We ran HSE on PNO (Cc) and found that its mean atomic volume is 12.8 Å3/atom.
We ran DFT-LDA on cubic CdZnBa2 (Fm-3m) and found that its density of states within about 0.2 eV of the Fermi energy is 0.765 states/eV per atom and its mean Fermi velocity ⟨vF⟩ is 4.928 10⁵ m/s.
When cubic CdMg3Te4 (P-43m) is calculated with GGA-PBEsol, the lowest Γ-point phonon frequency excluding acoustic modes (imaginary reported as negative) is 40.97 cm-1.
We ran MGGAC on tetragonal CdZn2BeS4 (P-42m) and found that its theoretical smallest direct gap is 3.316 eV.
We ran MACE-MPA-0 (machine-learned potential) on triclinic In2MgSeSTe2 (P1) and found that its mean atomic volume is 32.7 Å3/atom.
We ran GGA-PBEsol on Cd7Se2Te5 (C2/m) (remark: without LO-TO splitting) and found that its highest-frequency Γ mode without LO–TO splitting is 135 cm-1.
We ran MACE-MPA-0 (machine-learned potential) on monoclinic Zn2Sn2Se3Te (C2) (remark: doubtful: it relaxed to a cell whose proportions differ from the given one's by over 8%) and found that its Hill shear modulus is 8.92 GPa, its aggregate Young's modulus Y (VRH) is 23.14 GPa, its Poisson's ratio (Voigt–Reuss–Hill average) is 0.297, its aggregate compressional wave velocity VP is 2.420 km s⁻¹, its polycrystalline shear wave velocity is 1.301 km s⁻¹ and its θD from the mean sound velocity is 141.0 K.
When monoclinic PbCl2 (P2_1/m) (+1.5% biaxial strain in the (100) plane, other dimensions held) is calculated with SevenNet-l3i5 (machine-learned potential), the lowest Γ-point phonon frequency excluding acoustic modes (imaginary reported as negative) is 29.31 cm-1.
When WMoSn (I4/mmm) (+1% biaxial strain in the (001) plane) is calculated with r²SCAN (remark: without LO-TO splitting), the highest-frequency Γ mode without LO–TO splitting is 250 cm-1.
We ran rVV10 on rhombohedral Sb2Se2Te (R-3m) (remark: without LO-TO splitting) and found that its highest-frequency Γ mode without LO–TO splitting is 177 cm-1.
When 3R-InSe (-1% biaxial strain in the (0001) plane) is calculated with BEEF-vdW, the mean atomic volume is 32.6 Å3/atom.
We ran HSE on CdHg2Zn2O5 (R3m) and found that its theoretical bandgap energy is 0.46 eV.
We ran GGA-PBEsol on trigonal PtBaTeO6 (P312) and found that its θD from the mean sound velocity is 325.9 K.
When thortveitite-type Lu2Si2O7 is calculated with r2SCAN+D3(BJ)-ATM, the mean clamped-ion dielectric constant is 3.104 and the static refractive index n(0) averaged over directions is 1.762. When Lu2Si2O7 (C2/m) is measured, the refractive index is 1.74 (Ce-doped).
We ran GGA-PBEsol on monoclinic BiLu2AsO8 (C2) (+1.2% biaxial strain in the (001) plane) (remark: doubtful: the cells may differ in a second way, such as a distortion that only some of them made, so their differences needn't come from the stated change; without LO-TO splitting) and found that its highest-frequency Γ mode without LO–TO splitting is 751 cm-1.
We ran HSE on orthorhombic AlZn2Cu3 (Cmmm) and found that its theoretical bandgap energy is 0.00 eV.
When C49 HfSi2 (+1.5% biaxial strain in the (010) plane, other dimensions held) is calculated with r²SCAN, the density of states within about 0.2 eV of the Fermi energy is 0.244 states/eV per atom, the E_strain is 8.079 meV atom⁻¹ and the average of the two in-plane principal stresses (tension taken as positive) is 5.162 GPa.
We ran GGA-PBEsol on trigonal PtSn2Hf2S10 (P-3m1) and found that its theoretical bandgap energy is 0.68 eV.
When In2H2O2SeS (Pm) is calculated with DFT-LDA (remark: doubtful: it includes the strain energy of another functional's geometry), the ΔEf is -1.13 eV/atom.
When monoclinic Sr2CN2Cl2 (C2/m) is calculated with TPSSh, the theoretical smallest direct gap is 5.733 eV.
When orthorhombic GeTe2 (Fdd2) is calculated with HSE, the theoretical bandgap energy is 1.37 eV. Measurements on GeTe2 (phase not stated) find an optical gap of 0.82 eV (film, annealed at 100 °C, partly crystallised, Tauc plot).
We ran HSE on monoclinic MgSbTe2Br (C2/m) and found that its d_avg (Te site to first-shell neighbours) is 3.016 Å.
We ran r²SCAN on SiC (Imm2) and found that its mean atomic volume is 10.9 Å3/atom. Experimentally, SiC (R3m) has a volume of 10.33 Å³/atom (diffraction).
When orthorhombic BiCdSrK2Sb (I2_12_12_1) (on the lattice of K2CaCdBiSb) is calculated with SevenNet-l3i5 (machine-learned potential), the lowest Γ-point phonon frequency excluding acoustic modes (imaginary reported as negative) is 31.81 cm-1.
When monoclinic SnGa3AlAs2Se (Cm) is calculated with optB86b-vdW, the me* is 0.03 m_e.
When Sc2AlGaN4 (C2/m) is calculated with GGA-PBEsol, the theoretical smallest direct gap is 1.595 eV.
We ran GGA-PBEsol on Mg2Zn3CdSe4Te2 (P1) and found that its mean atomic volume is 26.4 Å3/atom.
When Te (P3121) (+4.5% shear strain between [0001] and [1-100]) is calculated with r²SCAN (remark: without LO-TO splitting), the highest-frequency Γ mode without LO–TO splitting is 146 cm-1. In experiments on unstrained Te (P3121), the highest zone-centre phonon is 141.2 cm⁻¹ (powder, Raman).
We ran r²SCAN on Ba2Cu2CoO2S2 (I4/mmm) (at 12 GPa) and found that its net magnetic moment μ is 0.25 μ_B/atom.
When orthorhombic AlGaSb2 (Pmn2_1) is calculated with DFT-LDA, the mean atomic volume is 28.1 Å3/atom.
When CrS2 (Pa-3) is calculated with MACE-MPA-0 (machine-learned potential), the lowest Γ-point phonon frequency excluding acoustic modes (imaginary reported as negative) is 135.0 cm-1.
We ran GGA-PBEsol on tetragonal ZnAu2Cu (P4/mmm) and found that its mean atomic volume is 14.7 Å3/atom.